First-principles data

Task: estimate the r2SCAN result for KNaPtCuSn2 (P21/c).
Answer: net magnetic moment μ 0.00 Bohr magnetons per atom

Q: What does MS2 give for Oᵢ in Ti₄Cs₁₈O₁₇ (P1̄) (remark: in a cell of 39 atoms)?
A: The O binding energy (one added atom) is 1.28 eV and the relaxation volume of one O interstitial is 11.9 Å3.

Q: What does r2SCAN+U+rVV10 give for Ni(NO3)2 (R-3)?
A: The bulk modulus K is 55 GPa.

Q: What does r2SCAN give for Sn₃Ga₄Ti₁₀ (Pmma)?
A: The E_form is -0.47 eV atom⁻¹.

Task: estimate the the study of adsorption in BEEF-vdW (on RPBE's structures) result for Ti₂CN (110) (P4/nmm) (slab: large).
Answer: Bayesian error estimate σ for the adsorption energy of hydrogen (BEEF-vdW) 0.10 eV

Q: What does r2SCAN give for SnCu₂BaS₄ (I222)?
A: The net magnetic moment μ is 0.00 Bohr magnetons per atom.

Q: What does r2SCAN give for Sn₂Ir₃Lu (P6mm) (remark: with spin-orbit coupling)?
A: The decomposition energy ΔEd (compound minus competing phases) is 147 meV/atom.

Q: What does r2SCAN give for V5Ni2Si (Pmm2)?
A: The mean formation energy of a set of vacancies is 2.17 eV.

As measured, YHO (fcc) has an optical gap of 3.6 eV (film, direct allowed transitions, approximate value).
Q: What does HSE06 give for YHO (Pnma)?
A: The calculated VBM–CBM gap is 3.97 eV.

Task: estimate the r2SCAN+rVV10 result for PdK₂Se₂ (Immm).
Answer: volume 26.4 A^3/atom

Task: estimate the r2SCAN result for Lu₂SCl₄ (Pnna).
Answer: shear elastic modulus 6 GPa and modulus of elasticity in tension 15 GPa

Measurements on TaOI2 (C2/m) find a volume of 26.61 Å³/atom (293 K, diffraction).
Task: estimate the HSE06 result for TaOI2 (Pmmn).
Answer: volume 30.0 A^3/atom

Q: What does r2SCAN give for UGdLaO₆ (P2₁/m)?
A: The ρ is 8.42 g/cm³, the decomposition energy ΔEd (compound minus competing phases) is 9 meV/atom and the crystal binding energy relative to isolated atoms is 7.05 eV atom⁻¹.

Task: estimate the PET-MAD result for Al8CO4N4 (P1) (temperature: 1600).
Answer: CTE anisotropy Δα (max − min over a, b and c) between 300 K and 1600 K, from MD using a universal MLIP 1.4 ppm/K

Q: What does r2SCAN give for Sc₂AsS (I4₁/amd)?
A: The net magnetic moment μ is 0.00 Bohr magnetons per atom.

Task: estimate the r2SCAN result for Ba₂O₄H₂ (P2₁/c).
Answer: E_form -1.97 eV atom⁻¹

Task: estimate the PBEsol result for In₂Te₃O₉ (P6₃/m).
Answer: ρ 3.89 g/cm³ and decomposition energy ΔEd (compound minus competing phases) 78 meV/atom

Task: estimate the r2SCAN result for Zn₂MgLi₄S₅ (101) (P4̄m2).
Answer: specific surface energy 0.62 J/m^2

Task: estimate the r2SCAN+D4 result for GeH₂TeO₆ (001) (P1) (remark: may be polar).
Answer: specific surface energy 0.87 J/m^2

Q: What does r2SCAN give for Sn2GeO4 (P42/mbc)?
A: The net magnetic moment μ is 0.00 Bohr magnetons per atom.

Task: estimate the r2SCANh result for Cu24As7S32At (Cm).
Answer: E_form -0.26 eV atom⁻¹

Task: estimate the r2SCAN result for Th₃Sr₂Si₃C (P6₃/mcm).
Answer: volume 25.8 A^3/atom

Task: estimate the r2SCAN result for Hf₅Sb₃ (I4/mcm).
Answer: E_form -0.49 eV atom⁻¹

Q: What does the study of adsorption in HSE06 (starting from r2SCAN's structures) give for the (10-1) surface of TlSc3S5 (P21/m)?
A: The adsorption energy E_ads of CO calculated with the HSE06 hybrid functional is -0.42 eV.